[hybrid DFT (HSE06)] Ca2N2F [C2/c, monoclinic] (remark: without LO-TO splitting): highest zone-center phonon = 1296 cm-1
[MACE-MPA-0 (machine-learned potential)] barium bismuthate [R3, rhombohedral] (remark: without LO-TO splitting): highest zone-center phonon = 519 cm-1 [measured: BaBiO3 (breathing-distorted perovskite, C2/m): highest zone-centre phonon = 565 cm⁻¹ (Raman scattering)]